DFT results

TiSiC2 (P63mc)
functional: PBE
volume: 12 Å³/atom

wurtzite SiGe (P63mc), -0.8% biaxial strain in the (0001) plane
functional: Tersoff (force field)
volume: 21 Å³/atom

tetragonal PbC3 (P-4m2), on the lattice of SnC3
functional: PBEsol
density of states within about 0.2 eV of the Fermi level: 0.038 states/eV per atom

Ga2TeS (R-3m), +0.5% biaxial strain in the (10-10) plane
functional: LDA
volume: 21 Å³/atom

orthorhombic NiCo3Si8 (Cmmm), +4.5% uniaxial strain along [100]
functional: PBE
density of states within about 0.4 eV of the Fermi level: 0.290 states/eV per atom
energy relative to the unstrained cell: 16.24 meV/atom
uniaxial stress, positive in tension: 9.152 GPa

L12 AuCu3 (Pm-3m), +1% uniaxial strain along [001]
functional: r2SCAN
volume: 13 Å³/atom
measured: unstrained AuCu3 (Pm-3m): volume = 13.08 Å³/atom (diffraction)

rock salt InN (Fm-3m)
functional: PBE
remark: without LO-TO splitting
top optical phonon: 253 cm-1
measured: InN (F-43m): highest zone-centre phonon = 457 cm⁻¹ (film, Raman scattering)

rock salt RbBr (Fm-3m)
functional: LDA
mean electron mass: 0.35 m_e